Calculated properties

According to r2SCAN, CaPt (Cmcm, orthorhombic) has a volume of 22.8 Å³ per atom. According to r2SCAN, Hg5In2S8 (I-4m2, tetragonal) has a volume of 25.9 Å³ per atom. At the r2SCAN level, FePd8 (I4/mmm) shows a volume of 14.7 Å³ per atom. At the r2SCAN level, Sr7Al16GeSi16O64 (P1, triclinic) shows a volume of 13.6 Å³ per atom. At the r2SCAN level, Nd3ZnN (Pnma, orthorhombic) shows a volume of 24.1 Å³ per atom. At the r2SCAN level, Au2SnO3 (P2_12_12_1, orthorhombic) shows a volume of 15.7 Å³ per atom. At the r2SCAN level, Cu63Sn (Fm-3m, cubic) shows a volume of 11.6 Å³ per atom. According to r²SCAN+rVV10, LiSiB (F-43m, cubic) has a volume of 10.3 Å³ per atom. In experiments on Ba3SnO (Pm-3m), the volume is 32.34 Å³/atom (diffraction). According to r2SCAN, antiperovskite Ba3SnO (Pm-3m) has a volume of 32.7 Å³ per atom. At the HSEsol level, K16Bi7AlCl40 (Cm) shows a volume of 26.9 Å³ per atom. At the r2SCAN level, CoPd15Se32 (P-1, triclinic) shows a volume of 20.9 Å³ per atom. Measurements on AgTe3 (R3m) find a volume of 28.44 Å³/atom (diffraction). At the r²SCAN+rVV10 level, AgTe3 (Im-3m, cubic) shows a volume of 28.0 Å³ per atom. According to r2SCAN, RhAlGe (P2_1/m, monoclinic) has a volume of 16.5 Å³ per atom. According to r²SCAN+rVV10, GaTeI (Pnma, orthorhombic) has a volume of 34.9 Å³ per atom. At the HSE06 level, IrP3O9 (P-1) shows a volume of 14.4 Å³ per atom. According to r2SCAN, Zr5Ge2Te2 (Cmce, orthorhombic) has a volume of 21.4 Å³ per atom. At the r2SCAN level, V32N3 (P2/m, monoclinic) shows a volume of 12.6 Å³ per atom. According to r2SCAN, Ta7Nb8TlC16 (P-1, triclinic) has a volume of 11.4 Å³ per atom. According to r²SCAN+U, Ca16Cr15VO48 (P-1) has a volume of 10.5 Å³ per atom. According to r2SCAN, Hf2N (Pnnm) has a volume of 15.3 Å³ per atom. At the r2SCAN level, NbCuAl2 (P4/mmm, tetragonal) shows a volume of 14.8 Å³ per atom. According to r²SCAN+U, YTiNbO6 (P2_1/c, monoclinic) has a volume of 11.8 Å³ per atom. According to r2SCAN, olivine-type NaTbGeO4 has a volume of 14.0 Å³ per atom. At the r2SCAN level, WRh (Pmma, orthorhombic) shows a volume of 14.6 Å³ per atom. According to LDA, chalcopyrite MgSnAs2 (I-42d, tetragonal) has a volume of 26.7 Å³ per atom. As measured, La6Mg23Sb (Fm-3m) has a volume of 26.54 Å³/atom (298 K, diffraction). According to r2SCAN, La6Mg23Sb (Fm-3m, cubic) has a volume of 26.5 Å³ per atom. At the r²SCAN+rVV10 level, Ta2NiS6 (C2/m, monoclinic) shows a volume of 19.0 Å³ per atom. At the PBEsol level, Hf4AlN2 (Cmcm, orthorhombic) shows a volume of 14.9 Å³ per atom. At the r2SCAN level, Ni2CrSe4 (Imma, orthorhombic) shows a volume of 18.7 Å³ per atom. According to r²SCAN+rVV10, half-Heusler MgPtSb has a volume of 20.6 Å³ per atom. At the r2SCAN level, Rb2Pt(IO3)6 (R-3, rhombohedral) shows a volume of 16.1 Å³ per atom. According to r²SCAN+rVV10, CsPt2Se3 (R-3m, rhombohedral) has a volume of 27.9 Å³ per atom.